Simulation summary

SnSi3 in P3m1, +1.6% biaxial strain in the (0001) plane by GGA-PBE -> E_strain 5.753 meV/atom, mean in-plane stress (negative in compression) 2.382 GPa
CuGaSn2O6 in Pmm2 by MACE-MPA-0 (machine-learned potential) -> heat of formation -1.32 eV atom⁻¹
Pb4SSe3 in Imma by GFN1-xTB (tight binding) (remark: doubtful: the cells may differ in a second way, such as a distortion that only some of them made, so their differences needn't come from the stated change) -> ΔE relative to the Pmm2 configuration 1.139 meV/atom
TaVC2 in P-6m2 by optB88-vdW -> computed bandgap 0.00 eV
Cr3PbP in P-421m, with the lattice vectors of Cr3SnP by GGA-PBEsol (remark: doubtful) -> net magnetic moment μ 0.19 μ_B/atom
GaAl2BBi4 in P3m1 by SevenNet-0 (machine-learned potential) -> lowest optical-branch frequency at the BZ center (negative for an imaginary mode) -26.52 cm⁻¹
In2AlAs3 in I-4m2 by r²SCAN -> C33 92.61 GPa, C44 43.55 GPa, Voigt-Reuss-Hill Poisson ratio ν_VRH 0.277, Vickers hardness HV from an empirical formula 5.059 GPa, speed of sound (longitudinal, polycrystalline) 4.642 km s⁻¹, polycrystalline shear wave velocity 2.579 km s⁻¹
Tb4Mn5Co3 in P63/mmc by GGA-PBE -> mean atomic volume 16.2 Å³ per atom
MnFeNi6 in P4/mmm by revPBE -> electronic density of states near the Fermi level (within about 0.2 eV) 0.679 states/eV per atom, spin polarization near the Fermi level -43.22 %, maximum spin magnetic moment on a single atom 3.287 μB
CrSiTe3 in R-3 by LDA (VWN) -> computed bandgap 0.37 eV; vs lab value: band gap 0.4 eV (layered rhombohedral R-3, single crystal, 300 K, UV-visible absorption)
Al3As3N8 in Pm by PET-OMat-S (machine-learned potential) -> incompressibility 122 GPa
MnGaAlSe4, sheet by GGA-PBEsol (remark: doubtful) -> E_vac − EF 3.86 eV
ErZnPb in F-43m, (001) biaxial strain, ε∥ = +3%, ε⊥ = 0 by GGA-PBEsol (remark: not the ground state) -> mean NN distance 2.937 angstrom, smallest first-neighbour distance of zinc 2.937 angstrom, distance from zinc to the furthest atom in its first coordination sphere 2.937 angstrom
InS, sheet by PET-MAD-S 1.6 (machine-learned potential) (remark: without LO-TO splitting) -> ω_max(Γ) 295 cm⁻¹
LaBiAl2O6 in I-42m, 1.5 GPa by GGA-PBE (remark: doubtful) -> orientationally averaged effective hole mass (harmonic average) 1.352 mₑ
SrSc2HfO6 in Imm2 by GGA-PBE -> orientationally averaged effective hole mass (harmonic average) 1.197 mₑ
GaAlSb2 in Pm, +0.8% [010] uniaxial strain by HSE06@PBE -> computed bandgap 1.02 eV
WSTe in R3m by r2SCAN+rVV10 (remark: doubtful: it includes the strain energy of another functional's geometry) -> heat of formation -0.44 eV atom⁻¹
AlGaCdS4, sheet by GGA-PBEsol -> computed bandgap 0.00 eV
CdCl2 in R-3m, (0001) in-plane biaxial strain of +1.5% by LDA -> mean atomic volume 23.8 Å³ per atom; vs lab value: unstrained CdCl2 (R-3m): volume 24.94 Å³/atom (diffraction)
WO3 in Pm-3m by r²SCAN -> mean atomic volume 13.8 Å³ per atom; vs lab value: WO3 (P21/c): volume 13.24 Å³/atom (diffraction)
AlB2N3 in Fmm2 by rVV10 -> lowest optical-branch frequency at the BZ center (negative for an imaginary mode) 95.86 cm⁻¹
GaAlBN3 in P3m1 by rev-vdW-DF2 -> computed smallest direct gap 1.636 eV
BaSrZr2O6 in P4/mmm, (001) in-plane biaxial strain of +2.4% by GGA-PBEsol -> E_strain 17.34 meV/atom, mean in-plane stress (negative in compression) 7.919 GPa
Zr2Si in I4/mcm, (001) in-plane biaxial strain of +4.5% by PW91 -> electronic density of states near the Fermi level (within about 0.2 eV) 0.462 states/eV per atom
fluorite-type SrCl2 in Fm-3m, (001) in-plane biaxial strain of +1% by GGA-PBE -> mean atomic volume 29.5 Å³ per atom; vs lab value: unstrained SrCl2 (Fm-3m): volume 28.30 Å³/atom (diffraction)
TiNbAl6 in C2/m, at 8 GPa by GGA-PBEsol -> mean atomic volume 14.7 Å³ per atom
CdSnO2 in Imma by PBE+D3(BJ) -> average electron effective mass 0.82 mₑ
CrCdSTe in P3m1, -0.5% [1-100] uniaxial strain by GGA-PBEsol -> net magnetic moment μ 0.86 μ_B/atom
Ni3Si5Bi in P3m1 by SevenNet-0 (machine-learned potential) (remark: without LO-TO splitting) -> ω_max(Γ) 352 cm⁻¹
vacancy-ordered double perovskite Cs2SnBr6 in Fm-3m by GGA-PBEsol -> arithmetic mean of the Voigt and Reuss shear moduli 6.14 GPa, Young's modulus E in the Hill approximation 15.54 GPa, C11 16.89 GPa, C12 8.14 GPa, C44 7.71 GPa
Ni4GeSi3 in R3 by GGA-PBEsol -> electronic density of states near the Fermi level (within about 0.2 eV) 0.338 states/eV per atom